Compound & Space group & Functional & aa component of the lattice thermal conductivity tensor at 300 K (BTE with r2SCAN force constants) [W/m·K] & Component of the lattice thermal conductivity tensor along b at 300 K (DFT-r2SCAN, BTE) [W/m·K] & c-axis κ_lat at 300 K from first-principles Boltzmann transport (r²SCAN) [W/m·K] & Cutoff MFP giving half of the total lattice thermal conductivity at 300 K by the BTE with the r2SCAN meta-GGA [nm] & Isotopically pure average lattice thermal conductivity at 300 K (r2SCAN, BTE) [W/m·K] & Four-phonon scattering fraction for heat-carrying modes at 300 K from the Boltzmann transport equation with r2SCAN [%] & expt. \\
\hline
Ruddlesden-Popper strontium orthotitanate & I4/mmm & DFT (r2SCAN) & 6.54 & 6.54 & 4.99 & 10.8 & 6.04 & 11.4 & Sr2TiO4 (I4/mmm): thermal conductivity = 2.9 W/(m K) (film, 200 nm, along c, 295 K, time-domain thermoreflectance) \\
Ba₂ZnS₃ & Pnma & DFT (r2SCAN) & 1.29 & 2.12 & 1.46 & 29.9 & 1.63 & 6.0 & - \\
Dy₃GaO₆ & Cmc2₁ & DFT (r2SCAN) & 5.65 & 4.91 & 7.29 & 72.6 & 5.97 & 4.8 & - \\
ZnGa₄As₄S & R3m & DFT (r2SCAN) & 22.29 & 22.29 & 17.10 & 201.7 & 20.95 & 9.0 & - \\
RbAlF₄ (rubidium tetrafluoroaluminate) & Pmmn & DFT (r2SCAN) & 3.90 & 4.00 & 1.05 & 2.5 & 2.99 & 17.1 & - \\
AlSiCN & P3m1 & r2SCAN+rVV10 & 345.18 & 345.18 & 237.84 & 473.1 & 317.66 & 1.7 & - \\
Ba₂GeAs₂ & P2₁/c & r2SCAN+rVV10 & 1.68 & 1.79 & 1.78 & 29.8 & 1.78 & 5.2 & - \\
sulvanite-type copper vanadium telluride & - & r2SCAN+rVV10 & 6.79 & 6.79 & 6.79 & 109.7 & 6.94 & 11.9 & - \\